Hf$_2$NZn (Cmcm, orthorhombic) / r2SCAN / shear modulus 108 GPa / Young's modulus 265 GPa
Co$_2$FeMn(110) surface (Fm-3m, cubic) / r2SCAN / surface energy 2.58 J/m2
AsGeSe (Pnna, orthorhombic) / r2SCAN+rVV10 / shear modulus 17 GPa / Young's modulus 43 GPa
Ca$_4$O$_5$Zn (I4, tetragonal) / r2SCAN+U, scaled to measurement / energy of Mn²⁺'s emission from r2SCAN+U 1.81 eV
S$_2$Sc$_3$Te$_2$(31-1) surface (C2/m, monoclinic) / r2SCAN / surface energy 0.37 J/m2
Sc3Cu3Sb4 (I-43d) / r2SCAN / net magnetic moment 0.00 μB/atom
CaPb$_3$Te$_4$ (R-3m, rhombohedral) / r2SCAN / net magnetic moment 0.00 μB/atom
BiInO$_4$ (Cmmm, orthorhombic) / mBJ / theoretical excess of the least direct gap over the band gap in mBJ 0.00 eV
stannite CdCu$_2$GeSe$_4$ (I-42m, tetragonal) / r2SCAN+rVV10 / elongation of the equilibrium shape 1 / flatness of the equilibrium shape 1.35 / mean surface energy of the equilibrium shape 0.57 J/m² / formation energy of a 5 nm particle -0.296 eV per atom / sphericity of the equilibrium shape 0.94
Ag3CuCl4 (Pmn21) / an optimally tuned hybrid (PBE-based, with a spin-orbit correction) / theoretical excess of the least direct gap over the band gap, by the optimally tuned hybrid 0.00 eV
V12Al3C8 (P63/mcm) / PBEsol / bulk modulus 214 GPa
Ba$_{19}$In$_9$N$_9$ (C2/m, monoclinic) / r2SCAN+rVV10 / shear modulus 13 GPa / Young's modulus 33 GPa
Al$_3$BaCa$_2$Ga$_2$ (P6$_3$/mmc, hexagonal) / r2SCAN+rVV10 / volume 24.0 Å³/atom
Ac$_3$Pt$_8$Rb (R3m, rhombohedral) / r2SCAN / volume 21.0 Å³/atom
Pt$_4$Si$_4$Y$_3$ (Immm, orthorhombic) / r2SCAN / volume 18.6 Å³/atom
MgNiY (Cmcm, orthorhombic) / r2SCAN / shear modulus 29 GPa / Young's modulus 75 GPa
Mo$_{12}$Na$_2$O$_{48}$Zn$_{11}$ (P1, triclinic) / r2SCAN+U / formation energy -1.91 eV/atom
Br$_6$CdPb$_2$(0001) surface (P-3, trigonal) / r2SCAN+rVV10 / surface energy 0.11 J/m2
LuO$_6$V$_2$ (P-1, triclinic) / r2SCAN+U / net magnetic moment 0.00 μB/atom
MgRhSb (F-43m, cubic) / r2SCAN / volume 19.9 Å³/atom
Cu$_2$GeS$_2$Se$_2$Zn (Pmn2$_1$, orthorhombic) / HSE06 with spin-orbit coupling / excess of the least direct gap over the band gap by HSE06 with spin-orbit coupling 0.00 eV / narrowing of HSE06's band gap by spin-orbit coupling 0.01 eV
Al$_2$Co$_3$Fe(0001) surface (P-3m1, trigonal) / r2SCAN / surface energy 2.53 J/m2
B3 BeSe / HSE06 / bulk modulus in HSE06 80 GPa / shear modulus in HSE06 58 GPa / Young's modulus in HSE06 140 GPa; vs expt.: bulk modulus = 92.2 GPa (zinc blende (B3), powder, 300 K)
Al$_{35}$As$_{36}$Sn (P-3m1, trigonal) / r2SCAN / volume 18.2 Å³/atom
TiPt6Ga (P4/mmm) / BEEF-vdW / formation energy -0.65 eV/atom
B2 ScAl (Pm-3m), (110) surface / r2SCAN+rVV10 / surface energy 1.47 J/m2
Ga$_3$Zr (I4/mmm, tetragonal) / r2SCAN / shear modulus 81 GPa / Young's modulus 195 GPa
MgPdTe (Pnma, orthorhombic) / r2SCAN / formation energy -0.68 eV/atom
Zr2CuGe4 (Cmcm) / r2SCAN+rVV10 / shear modulus 84 GPa / Young's modulus 207 GPa
Mg5Te4Se (P3m1), (01-11) surface / r2SCAN+rVV10 (remark: perhaps lowered by a distortion) / surface energy 0.51 J/m2
AuLaPt (Pmma, orthorhombic) / r2SCAN+rVV10 / density 13.12 g/cm³ / energy above competing phases 26 meV/atom / cohesive energy 5.71 eV/atom / states at Fermi level 0.40 per eV per atom
CrPt$_2$ (P4/mmm, tetragonal) / r2SCAN / shear modulus 109 GPa / Young's modulus 282 GPa